Computed values

## AgSn2 [I4/mcm]
HSE results
average volume per atom: 23.8 Å^3/atom

## rhombohedral RbO3Cl [No. 160]
MACE-MPA-0 (machine-learned potential) results
remark: doubtful: it relaxed to a cell whose proportions differ from the given one's by over 8%
average volume per atom: 19.9 Å^3/atom
experiment: volume 17.51 Å³/atom (diffraction)

## tetragonal BaZn2AlSn intermetallic [No. 107]
GGA-PBEsol results
ΔE_f: -0.34 eV per atom

## monoclinic TlNaTeBr4Cl2 [No. 5]
r²SCAN results
average volume per atom: 35.0 Å^3/atom